Calculated properties

Compound & Symmetry & System & Functional & Remark & Net magnetic moment [μB per atom] & experiment \\
\hline
hexagonal Ba3Fe2WO9 & P63mc, #186 & - & PBE+U & - & 0.0 & - \\
rhombohedral Fe4PtNi2 & R-3m, #166 & on the lattice of Fe4CoNi2 & WC & - & 1.8 & - \\
FeCo2Pt2 & I4/mmm & on the lattice of FeCo2Ni2 & DFT-PBE & - & 1.1 & - \\
tetragonal LiBaV2O6 & P4/mmm, #123 & - & DFT (r2SCAN) & - & 0.1 & - \\
rhombohedral AsNiO3 & R-3c, #167 & - & revPBE & not the ground state & 0.2 & - \\
monoclinic MnPS3 & C2/m, #12 & +1% biaxial strain in the (001) plane & TASK & - & 0.0 & - \\
SrCr3Mn4O12 & Im-3 & - & PBE+U & - & 1.2 & - \\
cubic Pb2RuTaO6 & Fm-3m, #225 & at 4 GPa & DFT-PBE & - & 0.1 & - \\
Na2V3O8 & P4bm & - & PBE+U & - & 0.1 & - \\
cubic perovskite SrFeO3 & Pm-3m, #221 & - & DFT (r2SCAN) & - & 0.8 & saturation moment per atom = 0.7 μB (in a saturating field, 4 K, pulsed-field magnetization along [111]) \\
orthorhombic Mn3Co3Sn2 & Amm2, #38 & -3% biaxial strain in the (001) plane & DFT-PBEsol & - & 1.2 & - \\
orthorhombic PtNi2 & Immm, #71 & - & DFT (LDA) & - & 0.5 & - \\
tetragonal Mn3Fe3GaGe & P4mm, #99 & +0.75% biaxial strain in the (001) plane & DFT-PBE & - & 1.5 & - \\
cubic TlMnLaMoO6 & F-43m, #216 & on the lattice of TlMgLaMoO6 & DFT-PBE & - & 0.4 & - \\
hexagonal SbVSe4 & P-6m2, #187 & +1% biaxial strain in the (0001) plane & DFT (LDA) & - & 0.1 & - \\
PrN & Fm-3m & - & DFT (LDA) & - & 1.0 & - \\
orthorhombic FePtPdNi & Pmmm, #47 & -2.4% biaxial strain in the (010) plane & BLYP & - & 1.1 & - \\
orthorhombic La3Ru4Fe4B6 & Fmm2, #42 & +1.5% shear strain between [010] and [100] & DFT-PBEsol & - & 0.2 & - \\
Cr3S4-type Co3Se4 & - & - & DFT-PBEsol & - & 0.0 & - \\
monoclinic CrPS4 & C2/m, #12 & spins alternating (110) planes & rev-vdW-DF2 & - & 0.0 & - \\
orthorhombic InNi3 & Pmmm, #47 & - & DFT (LDA) & - & 0.0 & - \\
orthorhombic Fe7Pt8Mn & Cmmm, #65 & - & DFT-PBEsol & - & 1.6 & - \\
quadruple perovskite CaCu3Ru4O12 & - & - & vdW-DF-C09 & - & 0.0 & - \\
orthorhombic CoPdB & Ima2, #46 & - & BLYP & - & 0.3 & - \\